Simulation summary

[DFT-PBEsol] Y2TeSeH2 (space group P-6m2): softest optical mode frequency at q = 0 (negative if unstable) = 120.2 cm⁻¹
[DFT-PBEsol] niobium rhodium silicide (NbRhSi) (space group F-43m): hole eff. mass (directional harmonic avg.) = 0.389 m_e, polycrystalline shear modulus in the Voigt-Reuss-Hill approximation = 81.59 GPa, Young's modulus E in the Hill approximation = 215.9 GPa, elastic stiffness constant C11 = 283.4 GPa, elastic stiffness constant C12 = 162.9 GPa
[DFT-PBEsol] Pt5Al (space group P-62m): DOS within ~0.2 eV of EF = 0.943 states/eV per atom, polycrystalline shear modulus in the Voigt-Reuss-Hill approximation = 60.71 GPa, Young's modulus E in the Hill approximation = 168.9 GPa, elastic stiffness constant C11 = 351.3 GPa, elastic stiffness constant C12 = 223.1 GPa, elastic stiffness constant C13 = 205.2 GPa
[DFT-PBEsol] Ru-Ni-Cu compound RuNi2Cu (space group P-6m2), uniaxially strained by -1.5% along [1-100]: ρ(300 K) = 8.9 micro-ohm cm
[hybrid DFT (HSE06)] PbSi3C3Sn (space group Pm), cell parameters taken from GeSi3C3Sn: calculated band gap = 0.00 eV
[DFT (r2SCAN)] lanthanum nickel zinc carbide (La2NiZnC) (space group P4/mmm): calculated band gap = 0.00 eV
[PET-OMAD-S (machine-learned potential)] Li-Pd-In compound LiPd2In (space group Fm-3m) (remark: without LO-TO splitting): maximum zone-center phonon frequency (no LO-TO splitting) = 356 cm⁻¹
[DFT-PBEsol] In2Ga5P7 (space group R3m): elastic stiffness constant C13 = 40.08 GPa, elastic stiffness constant C33 = 160.9 GPa, elastic stiffness constant C44 = 39.33 GPa, ν_VRH = 0.259, Vickers hardness (empirical model) = 6.745 GPa, longitudinal sound velocity vl (polycrystalline) = 5.606 km s⁻¹
[OFR2] Ti4InSnC2 (space group P-6m2), on the lattice of Ti4InAlC2: DOS within ~0.2 eV of EF = 0.379 states/eV per atom
[DFT (r2SCAN)] K2Pb2O3 (space group I213): V/N = 21.5 Å³ per atom; vs experiment: volume 21.31 Å³/atom (diffraction)
[PBEsol on HSE06 bands with spin–orbit coupling] GaAl2PAs2 (space group I-4m2): direction-averaged μe at 300 K = 363.8 cm² V⁻¹ s⁻¹, basal-plane electron mobility at 300 K = 329.3 cm² V⁻¹ s⁻¹, 300 K electron mobility along the crystallographic c-axis = 432.8 cm² V⁻¹ s⁻¹, electron mobility μn (avg. in strained plane, T = 300 K) = 329.3 cm² V⁻¹ s⁻¹, μe at 300 K (⊥ strained plane) = 432.8 cm² V⁻¹ s⁻¹, hole mobility μh at 300 K (averaged over directions) = 246.0 cm² V⁻¹ s⁻¹
[hybrid DFT (HSE06)] IrRhCuGa (space group F-43m): elastic stiffness constant C44 = 128.4 GPa, ν_VRH = 0.315, longitudinal sound velocity vl (polycrystalline) = 5.166 km s⁻¹, polycrystalline transverse sound velocity = 2.682 km s⁻¹, Debye temperature from elastic constants = 378.2 K
[hybrid DFT (HSE06)] yttrium niobium sulfide (Y6NbS12) (space group R-3): calculated band gap = 0.00 eV
[DFT (r2SCAN)] tantalum niobium vanadium nitride (TaNbVN3) (space group Amm2): calculated band gap = 0.00 eV
[hybrid DFT (HSE06)] Ti-V-Pd compound Ti2V3Pd (space group R-3m): formation energy = -0.18 eV atom⁻¹
[hybrid DFT (HSE06)] Na2HgSiSSe3 (space group Cm): me* = 0.20 m_e